DFT results

Task: estimate the r²SCAN result for Li2Ge2Se5 (Cmc21).
Answer: calculated band gap 2.0 eV

Task: estimate the r2SCAN+U result for KFeGeO4 (P63).
Answer: calculated band gap 3.4 eV

Q: What does HSE06 give for Sr2Mg(BO3)2 (C2/m)?
A: The calculated band gap is 6.5 eV.
Experimentally, it has an optical gap of 7.21 eV (single crystal, UV cut-off edge in transmission).

Task: estimate the r²SCAN result for NaBaCd4 (F-43m).
Answer: calculated band gap 0.0 eV